Calculated properties

PET-OMat-S (machine-learned potential) run on Mg2GdAu in I4/mmm finished: volume = 21 Å³/atom
r2SCAN+rVV10 run on Sb3AsN12 in R3m finished: volume = 16 Å³/atom
DFT (PBEsol) run on cubic perovskite SrNbO3 in Pm-3m, (111) in-plane biaxial strain of +1.6% finished: volume = 13 Å³/atom [experimental value: unstrained SrNbO3 (Pnma): volume 13.07 Å³/atom (diffraction)]
DFT (PBEsol) run on Pb2FeNbO6 in Fm-3m, uniaxially strained by +0.8% along [110] (remark: not the ground state) finished: volume = 13 Å³/atom